- SnInAg2 (space group Cmmm): DFT-PBE (remark: doubtful) average DOS within approximately ±0.2 eV of the Fermi level 0.316 states/eV per atom
- LiInO2 (lithium indium oxide) (space group I4_1/amd), (001) plane strained biaxially by +3%: PBEsol+D3(BJ) E_strain 15.02 meV atom⁻¹, mean in-plane stress (negative in compression) 6.742 GPa
- zincospiroffite (Zn2Te3O8): DFT-PBEsol length of lattice vector a 12.57 Å, b lattice parameter 5.209 Å, cell length c 11.68 Å, calculated density 5.647 g cm⁻³, mean distance to the closest neighbouring atom 1.939 Å, lattice angle β of the conventional cell 99.38 degrees; vs experiment: a = 12.681, b = 5.2, c = 11.786 Å (single crystal, single-crystal X-ray diffraction, on the paper's own axes)
- Al2O3 (space group R3m), +0.8% uniaxial strain along [0001]: DFT-PBE lowest optical phonon frequency at Γ (imaginary shown as negative) 217.7 cm-1, average high-frequency dielectric constant 3.284, direction-averaged n(0) 1.812, birefringence (ne − no) -0.030; vs experiment: unstrained Al2O3 (corundum, R-3c): size of the birefringence = 0.008 (single crystal, visible); unstrained Al2O3 (phase not stated): electronic permittivity = 3.1; unstrained Al2O3 (sapphire, R-3c): refractive index = 1.769 (at 589.3 nm, 293 K)